Cs2MoOS3 (Pnma): theory against experiment

Volume. In the lab it is 30.89 Å³/atom (diffraction). Calculations give 30.28 Å³/atom with r2SCAN+rVV10.